{"compound": "Ba4Hf3O10", "space_group": "I4/mmm", "method": "MACE-MPA-0 (machine-learned potential)", "elastic stiffness coefficient c44 [GPa]": 62.68, "Poisson's ratio (Voigt–Reuss–Hill average)": 0.266, "aggregate compressional wave velocity VP [km s⁻¹]": 5.527, "transverse elastic wave velocity in the polycrystal [km s⁻¹]": 3.122, "Debye temperature from elastic constants [K]": 411.9}
{"compound": "Au", "space_group": "Fm-3m", "method": "DFT-r2SCAN", "elastic stiffness coefficient c44 [GPa]": 26.23, "Poisson's ratio (Voigt–Reuss–Hill average)": 0.443, "aggregate compressional wave velocity VP [km s⁻¹]": 3.107, "transverse elastic wave velocity in the polycrystal [km s⁻¹]": 0.996, "Debye temperature from elastic constants [K]": 129.9, "experiment": "C44 = 42 GPa (fcc), Poisson's ratio = 0.42 (hard drawn), longitudinal speed of sound = 3240 m/s (293 K, hard drawn), transverse speed of sound = 1.2 km/s (polycrystal, 295 K), Debye temperature = 170 K (fcc)"}
{"compound": "HfTi3C2N2", "space_group": "R-3m", "method": "PET-OMat-S (machine-learned potential)", "elastic stiffness coefficient c44 [GPa]": 172.6, "Poisson's ratio (Voigt–Reuss–Hill average)": 0.224, "aggregate compressional wave velocity VP [km s⁻¹]": 8.028, "transverse elastic wave velocity in the polycrystal [km s⁻¹]": 4.788, "Debye temperature from elastic constants [K]": 720.5}
{"compound": "Mg2AgAl", "space_group": "P63/mmc", "method": "SevenNet-l3i5 (machine-learned potential)", "elastic stiffness coefficient c44 [GPa]": 9.41, "Poisson's ratio (Voigt–Reuss–Hill average)": 0.383, "aggregate compressional wave velocity VP [km s⁻¹]": 4.224, "transverse elastic wave velocity in the polycrystal [km s⁻¹]": 1.839, "Debye temperature from elastic constants [K]": 228.4}
{"compound": "Be2SnPbBi4", "space_group": "I-4", "method": "PET-OMAD-S (machine-learned potential)", "elastic stiffness coefficient c44 [GPa]": 24.26, "Poisson's ratio (Voigt–Reuss–Hill average)": 0.313, "aggregate compressional wave velocity VP [km s⁻¹]": 2.879, "transverse elastic wave velocity in the polycrystal [km s⁻¹]": 1.502, "Debye temperature from elastic constants [K]": 159.7}
{"compound": "Ga2AlAs2P", "space_group": "P3m1", "method": "PET-OMAD-S (machine-learned potential)", "elastic stiffness coefficient c44 [GPa]": 31.18, "Poisson's ratio (Voigt–Reuss–Hill average)": 0.268, "Vickers hardness predicted by an empirical model [GPa]": 5.725, "aggregate compressional wave velocity VP [km s⁻¹]": 5.219, "transverse elastic wave velocity in the polycrystal [km s⁻¹]": 2.939, "Debye temperature from elastic constants [K]": 348.0}
{"compound": "CuIn3As2Se2", "space_group": "P-4m2", "method": "DFT-r2SCAN", "elastic stiffness coefficient c44 [GPa]": 33.95, "Poisson's ratio (Voigt–Reuss–Hill average)": 0.309, "aggregate compressional wave velocity VP [km s⁻¹]": 4.038, "transverse elastic wave velocity in the polycrystal [km s⁻¹]": 2.123, "Debye temperature from elastic constants [K]": 236.9}
{"compound": "IrCuHgGa", "space_group": "I-4m2", "method": "PET-MAD-S 1.6 (machine-learned potential)", "remark": "doubtful: it relaxed to a cell whose proportions differ from the given one's by over 8%", "elastic stiffness coefficient c44 [GPa]": 17.55, "Poisson's ratio (Voigt–Reuss–Hill average)": 0.448, "aggregate compressional wave velocity VP [km s⁻¹]": 3.537, "transverse elastic wave velocity in the polycrystal [km s⁻¹]": 1.084, "Debye temperature from elastic constants [K]": 148.4}